First-principles data

Q: What does PET-OMat-S (machine-learned potential) give for zinc blende GaBi?
A: The longitudinal speed of sound in a polycrystal is 2.975 km/s, the transverse speed of sound in a polycrystal is 1.649 km/s and the elastic Debye temperature is 169.0 K.

Task: estimate the PBEsol result for CaZrSi2 (space group Amm2).
Answer: volume 19.5 Å³/atom

Task: estimate the MACE-MPA-0 (machine-learned potential) result for SrSnO3 (space group Pm-3m) (keeping the BaSnO3 lattice).
Answer: shear modulus (Hill average) 76.35 GPa, Young's modulus (Hill average) 184.7 GPa, elastic constant C11 212.1 GPa, elastic constant C12 53.04 GPa, elastic constant C44 74.31 GPa and Poisson's ratio (Hill average) 0.210

Task: estimate the PET-MAD-S 1.6+D3(BJ) (machine-learned potential) result for BiSb3Se2Te4 (space group Pm).
Answer: volume 31.4 Å³/atom

Q: What does SevenNet-0+D3(BJ) (machine-learned potential) give for GaAlN2 (space group P3m1) (P3m1 order with 38% unlike pairs)?
A: The energy relative to the P3m1 order with 25% unlike pairs is 0.617 meV/atom.

Task: estimate the r2SCAN result for a 2D sheet of Al3Se2S.
Answer: mean distance to the nearest neighbour 2.390 Å, height between the outermost atoms 4.929 Å, lattice constant a 3.694 Å, lattice constant b 19.17 Å and mean distance from the Al site to its 4 nearest neighbours 2.448 Å

Task: estimate the LAK result for Hf5ZrN6 (space group P-6m2) (-3% biaxial (0001) strain at constant perpendicular cell length).
Answer: density of states within about 0.4 eV of the Fermi level 0.240 states/eV per atom

Q: What does PBEsol give for alpha-LiH2N (space group I-4)?
A: The lowest optical phonon at the zone centre (negative if imaginary) is 115.9 cm⁻¹, the mean electronic relative permittivity is 2.823, the long-wavelength refractive index (mean over directions) is 1.680 and the birefringence (extraordinary less ordinary index) is 0.019.

Task: estimate the LDA result for Sn2GeSiO8 (space group I-4).
Answer: mean electron effective mass 0.20 m_e

Q: What does PET-OMAD-S (machine-learned potential) give for Y2InAlN4 (space group P2/m)?
A: The bulk modulus is 180 GPa.

Q: What does r2SCAN give for W3Mo2N5 (space group Cm) (-0.5% biaxial strain parallel to (100))?
A: The density of states within about 0.2 eV of the Fermi level is 0.498 states/eV per atom, the energy relative to the unstrained cell is 0.978 meV/atom and the mean in-plane stress, positive in tension is -3.077 GPa.

Q: What does PBE+U give for CsFeTiO4 (space group Imm2)?
A: The lattice constant a is 5.949 Å, the lattice constant b is 9.248 Å and the lattice constant c is 10.48 Å.

In the lab, unstrained InP (zinc blende, F-43m) shows a highest zone-centre phonon of 305 cm⁻¹ (single crystal, 300 K, Raman scattering).
Q: What does PET-OMat-S+D3(BJ) (machine-learned potential) give for ZB InP (-2% biaxial strain parallel to (001)) (remark: without LO-TO splitting)?
A: The highest zone-center phonon frequency is 308 cm-1.

Q: What does WC give for BaSr2Hf3O9 (space group Cmmm)?
A: The volume is 14.0 Å³/atom.

Q: What does PBE+D3(BJ) give for Hf2SSe2Te (space group P3m1) (P3m1 order with 20% unlike pairs)?
A: The density of states within about 0.4 eV of the Fermi level is 0.194 states/eV per atom.

Task: estimate the PBE result for IrCo2 (space group P3m1) (external pressure of 6 GPa).
Answer: density of states within about 0.4 eV of the Fermi level 1.143 states/eV per atom and largest spin moment on one atom 1.692 μB

Task: estimate the RPBE result for Cu2AgAl (space group Fm-3m).
Answer: density of states within about 0.2 eV of the Fermi level 0.264 states/eV per atom and mean Fermi velocity 12.47 10⁵ m/s

Q: What does PBEsol give for LaAgTa2O7 (space group I-4m2) ([110] axis strained by -3%, remaining dimensions unchanged)?
A: The mean distance to the nearest neighbour is 2.020 Å, the shortest distance from Ag to its first shell of neighbours is 2.271 Å and the longest distance from Ag to its first shell of neighbours is 2.271 Å.

Q: What does rev-vdW-DF2 give for alpha-SnSe?
A: The mean electron effective mass is 0.15 m_e.

Task: estimate the r2SCAN+D4 result for Al2PAs (space group R3m) (uniaxial strain ∥ [0001]: -1.5%).
Answer: volume 21.2 Å³/atom

In the lab, unstrained CuCl (F-43m) shows a band gap of 3.4 eV (0 K).
Q: What does PBE+U give for CuCl (space group I4_1/amd) (uniaxial strain ∥ [100]: +2.4%)?
A: The theoretical band gap is 2.39 eV.

Q: What does BLYP give for CdZn4S5 (space group R3m)?
A: The volume is 22.8 Å³/atom.

Q: What does PBE give for a 2D sheet of Mo3WSe8?
A: The mean distance to the nearest neighbour is 2.550 Å, the height between the outermost atoms is 3.757 Å, the lattice constant a is 6.579 Å, the lattice constant b is 11.92 Å and the mean distance from the Se site to its 3 nearest neighbours is 2.578 Å.

Q: What does PBE+U give for K2NiInF7 (space group Ima2)?
A: The formation energy is -2.84 eV/atom.